When rhombohedral Au2Zn3Ga3 (space group R32, no. 155) is calculated with PET-OMAD-S (machine-learned potential), the G_VRH is 32.93 GPa, the VRH Young's modulus is 88.81 GPa, the single-crystal elastic constant C11 is 140.9 GPa, the single-crystal elastic constant C12 is 75.35 GPa, the single-crystal elastic constant C13 is 76.70 GPa and the single-crystal elastic constant C33 is 139.5 GPa.

We ran rev-vdW-DF2 on 2H-vanadium disulfide and found that its Poisson's ratio (Voigt–Reuss–Hill average) is 0.259.

We ran r2SCAN+SOC on cubic Ba2UCoS6 (space group Fm-3m, no. 225) and found that its net magnetization is 0.1 μ_B/atom.

We ran LDA on rhombohedral CdHg2Zn2Se5 (space group R3m, no. 160) (R3m order with 12% unlike pairs) (remark: doubtful: it includes the strain energy of another functional's geometry) and found that its formation energy from the elements is -0.4 eV atom⁻¹.

We ran HSE06 on Heusler UNi2In (+2.4% biaxial strain in the (001) plane) and found that its calculated VBM–CBM gap is 0.0 eV. Measurements on unstrained UNi2In (MnCu2Al type, Fm-3m) find a band gap of 0 eV (a metal, no gap).

When rhombohedral MoIr (space group R-3m, no. 166) is calculated with PET-OMAD-S (machine-learned potential), the atomic volume is 15 Å^3/atom. In experiments on MoIr (Pmma), the volume is 14.64 Å³/atom (diffraction).

We ran r²SCAN on orthorhombic Ag2UO4 (space group Cmmm, no. 65) and found that its calculated VBM–CBM gap is 1.0 eV.

We ran PET-OMat-S (machine-learned potential) on Ni4AgCuAl2 (space group R-3m) and found that its single-crystal elastic constant C11 is 249.8 GPa, its single-crystal elastic constant C12 is 124.4 GPa, its single-crystal elastic constant C13 is 104.7 GPa, its single-crystal elastic constant C33 is 241.5 GPa and its single-crystal elastic constant C44 is 27.26 GPa.

We ran HSE06+D3 on Hf3S5Se (space group Cm) (+2.25% shear strain between [010] and [100]) and found that its calculated smallest direct gap is 1.898 eV, its orientationally averaged effective hole mass (harmonic average) is 0.343 m₀, its strain energy E_s is 0.670 meV atom⁻¹ and its τ_shear is 0.407 GPa. Experimentally, unstrained Hf3S5Se (alloy, P-3m1) has a band gap of 1.73 eV (300 K, optical absorption edge).

When cubic Na9NTe3 (space group Pm-3m, no. 221) is calculated with HSE06, the calculated VBM–CBM gap is 1.6 eV.

When rhombohedral AgCO3 (space group R-3c, no. 167) is calculated with r2SCAN+rVV10, the D(E) averaged from about 0.2 eV below to about 0.2 eV above E_F is 0.499 states/eV per atom.

We ran r2SCAN+D3(BJ) on rhombohedral CClN (space group R3m, no. 160) and found that its orientationally averaged effective hole mass (harmonic average) is 1.811 m₀, its G_VRH is 5.22 GPa, its VRH Young's modulus is 13.38 GPa, its single-crystal elastic constant C11 is 13.84 GPa and its single-crystal elastic constant C12 is 5.33 GPa.

We ran r²SCAN on tetragonal Co4Ni5In (space group P4/mmm, no. 123) and found that its single-crystal elastic constant C13 is 163.7 GPa, its single-crystal elastic constant C33 is 218.4 GPa, its single-crystal elastic constant C44 is 113.3 GPa, its maximum local spin moment is 2.068 μ_B, its Poisson's ratio (Voigt–Reuss–Hill average) is 0.323 and its aggregate compressional wave velocity V_P is 5.579 km/s.

When Cu2CdGeSe2Te2 (space group C2) (-0.8% biaxial strain in the (010) plane) is calculated with HSE06, the atomic volume is 26 Å^3/atom.

We ran SevenNet-l3i5 (machine-learned potential) on trigonal NiCu5Al4 (space group P3m1, no. 156) and found that its G_VRH is 37.95 GPa, its VRH Young's modulus is 103.9 GPa, its single-crystal elastic constant C11 is 197.9 GPa, its single-crystal elastic constant C12 is 132.8 GPa, its single-crystal elastic constant C13 is 93.33 GPa and its single-crystal elastic constant C33 is 173.1 GPa.

When orthorhombic YSc3InN5 (space group Imm2, no. 44) is calculated with GW (G0W0 from HSE06), the calculated smallest direct gap is 1.812 eV and the median energy of optical excitations is 6.262 eV.